| Formula | Symmetry | System | Method | Remark | Result | measured |
|---|---|---|---|---|---|---|
| Zr2Pd2InP | I-42d | +2.25% (100) biaxial strain, out-of-plane dimension fixed | DFT (r2SCAN) | - | photon energy at which the absorption coefficient reaches 10 μm⁻¹ 1.284 eV; reflectance at 589 nm 50.95 %; refractive index n (λ = 589 nm) 4.718; extinction coefficient k at 589 nm 2.404; refractive index n (λ = 193 nm) 1.851; extinction coefficient k at 193 nm 2.556 | - |
| BaAg2SnSSe3 | Cm | - | hybrid DFT (HSE06) | - | calculated lowest direct bandgap 1.738 eV | - |
| Sn2SSe3 | P-1 | - | r2SCAN+D3(BJ) | - | cell volume per atom 25.9 Å^3/atom | - |
| PbMgSe2 | Pmmn | - | r2SCAN+rVV10 | - | unit cell dimension a 4.331 Å; unit-cell edge length b 4.496 Å; lattice constant c 11.84 Å; mass per unit volume 5.610 g/cc; average nearest-neighbor distance 2.679 Å | - |
| PbSn2Se2Te | P3m1 | - | DFT (r2SCAN) | - | directionally averaged hole effective mass (harmonic mean) 0.129 m0 | - |
| Ba2Hf13O22 | Cmce | - | DFT (r2SCAN) | - | DOS near E_F (about ±0.4 eV) 0.273 states/eV per atom | - |
| Ti2ZrSe5Te | P3m1 | +3% (0001) biaxial strain, out-of-plane dimension fixed | r2SCAN+rVV10 | doubtful: the average over energy may be far from the value at the Fermi level itself, and can even change the other way | DOS near E_F (about ±0.2 eV) 0.216 states/eV per atom | - |
| C6H10Cl4N4Pt | P-1 | at 1.5 gigapascals | HSE06+D3 | - | unit cell dimension a 6.897 Å; unit-cell edge length b 6.872 Å; lattice constant c 7.114 Å; mass per unit volume 2.713 g/cc; average nearest-neighbor distance 1.271 Å; minimum first-shell distance around Pt 2.291 Å | C6H10Cl4N4Pt (P-1): a = 7.022 Å (293 K, powder X-ray diffraction, on the paper's own axes) |
| Ta4RhFe3 | P4/mmm | shear strain of +0.75% between the [100] and [001] directions | hybrid DFT (HSE06) | - | DOS near E_F (about ±0.2 eV) 0.630 states/eV per atom; spin polarization near the Fermi level 37.60 %; largest atomic spin magnetic moment 2.692 Bohr magnetons | - |
| NaGaTe2 | I4/mcm | - | PET-MAD-S 1.6 (machine-learned potential) | - | cell volume per atom 29.0 Å^3/atom | - |
| Mo2Co3Al | Cmmm | - | MACE-MPA-0 (machine-learned potential) | - | bulk modulus 228 GPa | - |
| LaPtGaO6 | P312 | - | RPA@r2SCAN | - | formation energy from the elements -1.64 eV/atom | - |
| TaPd | Pm-3m | - | SCAN | - | DOS near E_F (about ±0.2 eV) 1.206 states/eV per atom; Fermi-surface average of v_F 4.154 10⁵ m/s; energy relative to the P4/nmm phase 404.8 meV atom⁻¹ | - |
| Li2ZnSiTe4 | I-4 | - | DFT-PBEsol | - | mass per unit volume 4.477 g/cc; average nearest-neighbor distance 2.590 Å; unit cell dimension a 6.337 Å; lattice constant c 11.41 Å; average distance from the Li site to its 4 nearest neighbors 2.749 Å | - |
| Rb2GeCl4 | C2/m | - | PET-OMat-S (machine-learned potential) | without LO-TO splitting | highest-frequency Γ mode without LO–TO splitting 204 cm^-1 | - |
| LaCo12 | I4/mmm | - | DFT-PBEsol | - | magnetization M 1.40 μB per atom | - |
| CuMn2Se4 | Fd-3m | spins parallel | DFT-PBEsol | - | calculated electronic band gap 0.00 eV | - |
| Ta3W2Mo3 | Pmmm | (001) plane strained biaxially by -1% | DFT-PBEsol | - | reflectance at 589 nm 53.04 %; refractive index n (λ = 589 nm) 2.976; extinction coefficient k at 589 nm 3.089; refractive index n (λ = 193 nm) 1.077; extinction coefficient k at 193 nm 3.096 | - |
| SrPd2AsP3 | Imm2 | +0.8% biaxial strain in the (010) plane | r2SCAN+SOC | - | DOS near E_F (about ±0.2 eV) 0.183 states/eV per atom; E(ε) − E(0) 1.458 meV atom⁻¹; average in-plane stress (tensile positive) 1.377 GPa | - |
| CoPt3Ti3Al | C222 | - | DFT-PBEsol | - | DOS near E_F (about ±0.2 eV) 0.716 states/eV per atom | - |
| KPdF6 | R-3m | uniaxial strain ∥ [1-100]: -3.6%, transverse dimensions constant | DFT (r2SCAN) | - | average nearest-neighbor distance 1.973 Å; minimum first-shell distance around K 2.622 Å; maximum distance from K to its first-shell neighbors 2.902 Å | - |
| Ti3Pd5 | P4/mmm | +2.4% uniaxial strain along [100], other dimensions held | HSE03 | - | DOS near E_F (about ±0.2 eV) 0.525 states/eV per atom; E(ε) − E(0) 5.676 meV atom⁻¹; σ (uniaxial, tension positive) 4.894 GPa | - |
| Nb2Se | P4/nmm | (001) plane strained biaxially by +2% | rev-vdW-DF2 | - | DOS near E_F (about ±0.2 eV) 0.601 states/eV per atom | - |
| GaBNSb | P3m1 | at 1.5 GPa | DFT (LDA) | - | DOS near E_F (about ±0.4 eV) 0.144 states/eV per atom | - |